Calculated properties

## triclinic MoZnO4
DFT-HSE06 results
calculated band gap: 5.1 eV
experimental value: optical gap 3.96 eV (roughly, as the cut-off of a 2 mm thickness, at an unstated temperature, by optical transmission, on a single crystal)

## Ag3K2Cs7As2I6 (R-3m)
DFT-HSE06 results
calculated band gap: 2.1 eV

## Y4ON3 (R-3m)
r2SCAN+rVV10 results
calculated band gap: 0.0 eV

## IrAl5Ga2O12 (P-1)
DFT-HSE06 results
calculated band gap: 3.5 eV

## Sn3Th5 (P6_3/mcm)
DFT-r2SCAN results
calculated band gap: 0.0 eV

## K3Na2In4I9 (I4/mmm)
DD-r2SCANH with spin-orbit coupling results
calculated band gap: 2.4 eV

## α-GaLiO2
GW (G0W0@r2SCAN) results
calculated band gap: 6.9 eV
experimental value: GaLiO2 (Pna21): band gap 5.6 eV (powder, optical band gap)

## HfCuLuS4 (P4_122)
DFT-HSE06 results
calculated band gap: 1.1 eV

## AuHoO2 (P6_3/mmc)
DFT-HSE06 results
remark: 4f levels left out
calculated band gap: 3.6 eV

## Rb12Sc3In11O26 (R3)
DFT-HSE06 results
calculated band gap: 2.8 eV

## Na3In2AlTe6 (I-42d)
DFT-HSE06 results
calculated band gap: 2.4 eV

## Ba4SiTe2 (I-42d)
DFT-r2SCAN results
calculated band gap: 0.8 eV

## CH3NH3TlGe2Cl6 (P1)
an optimally tuned hybrid with spin-orbit coupling results
calculated band gap: 4.4 eV

## AlInBeSiP4 (I-4)
DD-r2SCANH with spin-orbit coupling results
calculated band gap: 2.1 eV

## Mg7La4Ge6 (C2/m)
DFT-r2SCAN results
calculated band gap: 0.0 eV

## Sn2Rb6O3Br4 (P-3m1)
r2SCAN+rVV10 results
calculated band gap: 2.9 eV